First-principles data

crystal & space group & case & experiment & functional & remark & result \\
\hline
BaSi2B2O8 & P321 & temperature: 300 & - & Boltzmann equation in r2SCAN & - & mean width of the phonons, as a share of their frequency, in r2SCAN at 300 K 1.6 %; share of the lattice thermal conductivity that is tunnelling between modes at 300 K by the Boltzmann equation in r2SCAN 6 % \\
Re2BeB & Cmcm & - & - & r2SCAN & - & volume 11 Å³ per atom \\
Na3HO & Pm-3m & - & - & r2SCAN & - & formation energy -0.8 eV per atom \\
NaAlSiO4 & P1 & - & - & r2SCAN, on the structure from r2SCAN+rVV10 & - & electronic permittivity in r2SCAN 2.25 \\
PrAcO2Te & P4/nmm & temperature: 300 & - & Boltzmann equation in r2SCAN & - & mean lattice thermal conductivity at 300 K by the Boltzmann equation in r2SCAN 6.56 W/(m K); lattice thermal conductivity in r2SCAN at 300 K in the worst direction 2.14 W/(m K); ratio of the lattice thermal conductivity in r2SCAN at 300 K in the best direction to that in the worst 4.1; mean width of the phonons, as a share of their frequency, in r2SCAN at 300 K 1.2 %; share of the lattice thermal conductivity that is tunnelling between modes at 300 K by the Boltzmann equation in r2SCAN 2 % \\
ZrZnAl2 & I4/mmm & - & - & r2SCAN & - & magnetic moment 0.0 μB per atom \\
HfZrO2Se2 & P4mm & - & - & HSE06 & - & computed band gap 2.2 eV \\
CsSeCN & P4/nmm & - & - & r2SCAN+rVV10 & - & static dielectric constant 5 \\
Mg2V2O7 & C2/m & - & - & r2SCAN & without LO-TO splitting & highest zone-center phonon 932 cm⁻¹ \\
BNH2 & R3m & - & - & r2SCAN & - & magnetic moment 0.0 μB per atom \\
LaBiS2I2 & Pmm2 & - & - & r2SCAN+D4 & - & density 4.85 g/cm³; energy above competing phases 69 meV/atom \\
α-SnSe & - & - & SnSe (Fm-3m): volume 27.27 Å³/atom (diffraction) & vdW-DF3-opt2 & - & volume 27 Å³ per atom \\
RhHgCd & Pmmm & - & - & r2SCAN & - & formation energy -0.1 eV per atom \\
TiRh5Ir4 & R-3m & - & - & PBEsol, quasi-harmonic to first order & - & mean linear thermal expansion at 300 K by PBEsol 7.2 10⁻⁶/K; mean linear thermal expansion from 300 to 1000 K by PBEsol 7.7 10⁻⁶/K; mean Grüneisen parameter at 300 K by PBEsol 2.31; thermal pressure coefficient at 300 K by PBEsol 6.71 MPa/K \\
YTeSe & Immm & - & - & r2SCAN+rVV10, from the optical spectrum & - & plasma energy of the free electrons 4.10 eV \\
K2Al2As2O7 & P63mc & - & - & HSE06 & - & computed least direct gap 5.83 eV \\
AsIO2F4 & C2 & - & - & r2SCAN+D4 & - & field gradient Vzz at I -192.39 10²¹ V/m²; asymmetry η of the gradient at I 0.24; frequency of ¹²⁷I's highest NQR line 949.8 MHz \\
YSiH & I41/amd & - & - & r2SCAN & - & volume 15 Å³ per atom \\
LaNiZnSi2 & I-4m2 & - & - & r2SCAN & - & magnetic moment 0.0 μB per atom \\
YTh2Se4 & C2/m & - & - & r2SCAN+rVV10 & - & magnetic moment 0.0 μB per atom \\
FeAsS & P21/c & temperature: 300, grain: 50 & - & r2SCAN & - & share of the lattice thermal conductivity in r2SCAN at 300 K that is left in grains of 50 nm 37 % \\
LuGeTaO6 & P312 & - & - & HSE06 & - & computed band gap 5.1 eV \\
LiIrGa & P63/mmc & - & - & r2SCAN & - & formation energy -0.5 eV per atom \\
Sn2P2S6 & Pc & - & - & r2SCAN+rVV10 & - & computed band gap 2.1 eV \\
Sc2NiPt & Fm-3m & - & - & r2SCAN & - & volume 17 Å³ per atom \\
VNiP & P-62m & - & - & PBEsol & - & mean linear thermal expansion at 300 K in the full quasi-harmonic approximation by PBEsol 8.9 10⁻⁶/K; share of the other modes' expansion at 300 K that stiffening modes cancel, by PBEsol 0.0 % \\
Ir3ZnGa2 & P4/mmm & - & - & r2SCAN & - & magnetic moment 0.0 μB per atom \\
MgZn2Cl6 & I212121 & - & - & the Bethe-Salpeter equation (on r2SCAN's bands) & - & binding energy of the lowest singlet exciton by the Bethe-Salpeter equation 0.967 eV; height of the first bright exciton above the lowest singlet 0.000 meV; separation of the lowest singlet from the first that isn't dark 0.000 meV; total oscillator strength of the first bright exciton 1.77 per nm³; best-polarised oscillator strength of the first bright exciton 5.3 per nm³; height of the lowest singlet exciton above the lowest triplet 265.6 meV \\
PbBi2Po4 & R-3m & - & - & r2SCAN+rVV10 & - & computed band gap 0.2 eV \\
zinc-blende CdS & - & - & CdS (wurtzite, zincblende): electron mass 0.21 m_e (300 K) & r2SCAN & - & electron effective mass 0.16 electron masses \\
YAl2Si2 & P-3m1 & - & - & PBEsol & - & phonon-limited resistivity at 300 K along the best direction 10.06 μΩ cm; ratio of the highest to the lowest resistivity by direction 9.36; resistivity at 300 K of a square wire 8 nm wide 19.6 μΩ cm \\
CrS & Pbcm & - & - & HSE06 & - & computed band gap 0.3 eV \\